DFT results

Q: What does AM05 give for Sb2V2P3Cl3 (Pmm2) (at 2 GPa)?
A: The net spin moment is 0.35 μB per atom.

Task: estimate the r2SCAN meta-GGA result for trigonal Mg₄GeSiO₈ (No. 156).
Answer: electron effective mass m* 0.44 m₀

Q: What does DFT-LDA give for AlP (R-3m) (on the lattice of GaP)?
A: The electron effective mass m* is 0.22 m₀.

Q: What does DFT-LDA give for TaPbSe2 (P-6m2) (-2% uniaxial strain along [11-20])?
A: The density of states N(E) averaged over approximately EF ± 0.2 eV is 0.371 states/eV per atom, the average Fermi velocity is 5.038 10⁵ m/s and the σ (uniaxial, tension positive) is -2.719 GPa.

Task: estimate the r2SCAN meta-GGA result for hexagonal IrCu intermetallic (No. 187).
Answer: atomic volume 13.2 Å^3/atom

Q: What does DFT (PBE) give for rhombohedral Co₃NiGeSi₃ (No. 146)?
A: The E_f is -0.45 eV per atom.

As measured, BaSnO3 (cubic perovskite, Pm-3m) has a highest zone-centre phonon of 723 cm⁻¹ (single crystal, LO3 mode, flux-grown, far-IR spectroscopy).
Q: What does rigid-ion Morse (force field) give for perovskite barium metastannate (under biaxial strain of -1.2% in the (110) plane) (remark: without LO-TO splitting)?
A: The ω_max(Γ) is 703 cm⁻¹.

Task: estimate the SevenNet-0 (machine-learned potential) result for monoclinic Mg₄Se₃Te (No. 8).
Answer: Hill shear modulus 15.32 GPa and polycrystalline Young's modulus (Hill) 40.82 GPa

Experimentally, WSi2 (I4/mmm) has a highest zone-centre phonon of 450 cm⁻¹ (film, Raman scattering).
Q: What does DFT (PBE) give for C40 tungsten silicide (under biaxial strain of -3% in the (0001) plane) (remark: without LO-TO splitting)?
A: The ω_max(Γ) is 450 cm⁻¹.

Task: estimate the PET-MAD-S 1.6 (machine-learned potential) result for tetragonal GeSi₅ (No. 119) (under biaxial strain of -1.5% in the (110) plane).
Answer: atomic volume 20.2 Å^3/atom

Q: What does DFT (PBE) give for orthorhombic FeIr₂Sn₃ intermetallic (No. 65) (remark: without LO-TO splitting)?
A: The ω_max(Γ) is 217 cm⁻¹.

Q: What does r2SCAN meta-GGA give for rhombohedral BiAlO₃ (No. 161) (under 2.5 GPa)?
A: The calculated minimum direct band gap is 3.446 eV.

Task: estimate the DFT (PBEsol) result for cubic LiPtCdGa intermetallic (No. 216) (remark: without LO-TO splitting).
Answer: ω_max(Γ) 344 cm⁻¹

Task: estimate the DFT (PBE) result for In5Ga3O12 (P1) (-1% biaxial strain in the (001) plane).
Answer: E(ε) − E(0) 1.728 meV atom⁻¹ and ⟨σ∥⟩ (tension positive) -2.285 GPa

Q: What does HSEsol give for LiErSe2 (R-3m)?
A: The largest local spin magnetic moment μ_spin is 3.002 Bohr magnetons.

Task: estimate the GFN1-xTB (tight binding) result for hexagonal TaMo₃S₈ (tantalum molybdenum sulfide) (No. 187) (remark: doubtful: it relaxed to a cell whose proportions differ from the given one's by over 8%).
Answer: atomic volume 17.6 Å^3/atom